At the GGA-PBE level, GaAl3Sb4 (R3m) (under biaxial strain of -1.5% in the (0001) plane) shows a length of lattice vector a of 4.339 Å, a c-axis lattice parameter of 43.45 Å, a mass per unit volume of 4.484 g/cc, a mean NN distance of 2.671 Å, a minimum first-shell coordination distance d_min of Ga of 2.670 Å and a longest Ga–neighbour distance in the first coordination sphere of 2.687 Å.
According to vdW-DF-cx, MnMo2CoGe2 (P3m1) (remark: doubtful: it includes the strain energy of another functional's geometry) has an E_f of -0.04 eV atom⁻¹.
At the PBE+U level, FeAlBO4 (Pnma) shows a largest on-site spin moment of 3.750 μ_B.
According to optB88-vdW, Ti4InAlO2 (P-6m2) (under biaxial strain of +1.6% in the (10-10) plane) has a DOS within ~0.2 eV of EF of 0.699 states/eV per atom.
According to GGA-PBE, ScSe (Fm-3m) (on the lattice of YSe) has a mean NN distance of 2.885 Å and an average Sc-site bond length (6 nearest neighbors) of 2.885 Å.
According to MACE-MPA-0 (machine-learned potential), Sc2TiFeO6 (Amm2) has a bulk modulus B0 of 96 GPa.
At the PET-OMat-S (machine-learned potential) level, HgZnSSe (P3m1) (remark: without LO-TO splitting) shows a maximum zone-center phonon frequency (no LO-TO splitting) of 278 cm⁻¹.
According to GGA-PBEsol, Sc2Si2O7 (C2/m) (on the lattice of Er2Si2O7) has a G_VRH of 51.74 GPa, a Hill Young's modulus EH of 132.4 GPa, a ν (Hill average) of 0.280, a longitudinal sound velocity vl (polycrystalline) of 7.458 km s⁻¹ and an aggregate shear-wave velocity VS of 4.124 km s⁻¹. Measurements on unstrained Sc2Si2O7 (beta (type C), C2/m) find a Young's modulus of 229 GPa (ceramic, 300 K, nanoindentation).